crystal  symmetry  system  method  calculated band-gap energy [eV]  experiment
Hf2GeAs3  #115  -  HSE06 hybrid DFT  0.00  -
BaZnCd6  P4/mmm  -  DFT (PBEsol)  0.00  -
Ga3AgAsPSe2  #1  -  M11  5.60  -
ordered TiI2.5Br0.5  #38  +3% biaxial (001) strain at constant perpendicular cell length  DFT-LDA  0.00  -
Zn2CdMg2O5  #119  -  r2SCAN meta-GGA  1.55  -
BNH2  P43212  at 2 GPa  HSE06+D3(BJ)  6.02  -
L12 GaFe3  -  -0.75% axial strain in the [111] direction  HSE06 hybrid DFT  0.00  -
sulfur (S)  #154  +4.5% biaxial (11-20) strain at constant perpendicular cell length  r2SCAN+D3(BJ)  1.78  unstrained S (Fddd): band gap = 2.6 eV (300 K)
Mg2SnCdSe4  C2/m  -  HSE06 hybrid DFT  0.78  -
NaBrF2  #166  -  PBE0  3.97  -
Pt4Cu3Sn  I4/mmm  -  r2SCAN+rVV10  0.00  -
Co4W4Ta  #139  lattice fixed to that of TaW4Mo4  r2SCAN+rVV10  0.00  -
Zr2AlKO6  #47  -  rSCAN  2.60  -
Ga2Rb2As2O  #12  -  r2SCAN meta-GGA  1.31  -
WMoS4  P-6m2  P-6m2 order with 50% unlike pairs  HSE06+D3  1.55  WMoS4 (alloy, P63/mmc): band gap = 1.4 eV (photoluminescence at ambient conditions)
zincblende magnesium selenide  -  -  HSE06 hybrid DFT  3.65  band gap = 4.05 eV (zinc blende, 300 K)
Al4InAsSb4  #44  lattice fixed to that of GaAl4AsSb4  r2SCAN meta-GGA  1.40  -
La2GdO4Cl  #123  -  r2SCAN meta-GGA  2.72  -
C6H6N2O4S  #9  -  r2SCANh  3.74  -
indium tellurate (In2TeO6)  #64  -  revM11  6.52  -
AgFe4Hf  #216  -  HSE06 hybrid DFT  0.00  -
Zr3Sc2N4  #164  -  DFT-LDA  0.00  -
AlAg3Mn2  #99  -  DFT (PBEsol)  0.00  -
TiTeSe  #164  -  HSE06 hybrid DFT  0.00  -